DFT results

Compound	Space group	Case	Method	V/N [Å³ per atom]	observed
YCd2	P6/mmm	-	GGA-PBEsol	23.4	YCd2 (P-3m1): volume = 24.09 Å³/atom (diffraction)
ordered Ta0.5Nb0.5Te3	Pm	-	r2SCAN+rVV10	28.0	-
Pd2Hg	I4/mmm	-	r²SCAN	16.7	-
BaMg3Te	P-6m2	-	GGA-PBEsol	32.1	-
Li2MgSnTe4	I-4	-	r²SCAN	33.1	-
IBr3Cl2	C2/c	NSP calculation	rev-vdW-DF2	36.9	-
AsP	P3m1	-	r2SCANh	25.3	-
RbF	P63/mmc	-	r²SCAN	22.1	RbF (Fm-3m): volume = 22.43 Å³/atom (diffraction)
RbTaO3	R3m	-	GGA-PBEsol	13.1	RbTaO3 (C2/m): volume = 16.53 Å³/atom (diffraction)
MoBe4C3	P63/mmc	-	r²SCAN	7.5	-
SnS	P213	-	r²SCAN	27.7	SnS (Pnma): volume = 24.19 Å³/atom (diffraction)
ThZn2C2	P-3m1	-	r²SCAN	14.2	-
SrPb2Bi2	P-3m1	-	r²SCAN	38.5	-
InSeI	R3m	-	HSE06+D3	32.9	InSeI (I41/a): volume = 36.45 Å³/atom (diffraction)
Li2S	P4/nmm	-	r²SCAN	14.7	Li2S (Fm-3m): volume = 15.62 Å³/atom (diffraction)
AlVBPO8	P2	-	r²SCAN	13.8	-
LuInF6	Fm-3m	-	r²SCAN	18.5	-
Al2SnTe4	C2	-	r²SCAN	35.0	-
K2ThV2O8	R-3m	-	r²SCAN	14.9	-
Ta3W5ReRu	P4mm	-	GGA-PBE	16.4	-
CaBi2TiO6	R3	-	HSE	14.2	-
LiMgSn	P-62m	-	GGA-PBEsol	21.4	-
W2Ru2Al11	P-1	-	GGA-PBE	15.4	-
YBiS2I2	Pmm2	-	r2SCAN+D4	35.5	-
orthorhombic CsAgCl2	-	-	r²SCAN	30.1	volume = 29.84 Å³/atom (diffraction)
Tl2ZnI4	I-42m	-	r2SCAN+rVV10	37.0	Tl2ZnI4 (P21): volume = 38.66 Å³/atom (diffraction)
Mn2SnSeS3	Amm2	-	r2SCAN+rVV10	20.4	-
Na5InO4	Pmmn	-	r²SCAN	15.2	-
BeB2C2	Pbcn	-	r²SCAN	8.4	-
CsSrCl3	Cmcm	-	r2SCAN+rVV10	33.2	-
2M-WS2	C2/m	-	r2SCAN+rVV10	18.3	WS2 (R3m): volume = 17.74 Å³/atom (diffraction)
K2CaGeCl6	Fm-3m	-	r2SCAN+rVV10	29.2	-